Calculated properties

When Na₂NiIrO₄ (P2/m) is calculated with r2SCAN+U, the density is 7.00 g/cm³ and the energy above competing phases is -12 meV/atom.
We ran r2SCAN on Fe₇As (C2/m) and found that its largest atomic moment is 2.80 μB, its magnetisation is 2.23 T, its size of the spin polarisation at Fermi level is 17 % and its lead of parallel spins over the best other order is 72 meV per magnetic atom.
We ran r2SCAN+U on FeAuF₆ (I4/m) and found that its largest atomic moment is 3.96 μB, its magnetisation is 0.29 T and its lead of parallel spins over the best other order is 87 meV per magnetic atom.
When HgCd(SCN)₄ (I4̄) is calculated with HSE06, the computed band gap is 3.6 eV. Experimentally, it has a band gap of 3.27 eV.
When double perovskite Ca₂TiSiO₆ is calculated with r2SCAN, the computed band gap is 2.9 eV.
When MnCoP₂ (Pmn2₁) is calculated with r2SCAN, the density is 6.44 g/cm³, the energy above competing phases is 70 meV/atom, the cohesive energy is 4.20 eV/atom and the states at Fermi level is 0.19 per eV per atom.
When ScCo₃Si₂ (P6/mmm) is calculated with PBE, the density is 5.96 g/cm³, the cohesive energy is 5.40 eV/atom and the states at Fermi level is 0.45 per eV per atom.
When KLiCoS2 (P21/c) is calculated with r2SCAN, the density is 2.78 g/cm³, the energy above competing phases is -34 meV/atom and the cohesive energy is 3.74 eV/atom.
We ran PBE on Dy2PtAu3In2 (Pn-3m) (remark: 4f moments left out) and found that its net moment is 0.0 μB/atom.
When NbNi₆Al (Pmm2) is calculated with r2SCAN, the volume is 12 Å³/atom.
We ran r2SCAN on CoS (R3̄m) and found that its volume is 14 Å³/atom. In the lab, CoS (P63/mmc) shows a volume of 12.66 Å³/atom (diffraction).
We ran r2SCAN+U+rVV10 on Cs₃Mo₂Cl₉ (R3m) and found that its density is 3.71 g/cm³ and its energy above competing phases is -83 meV/atom.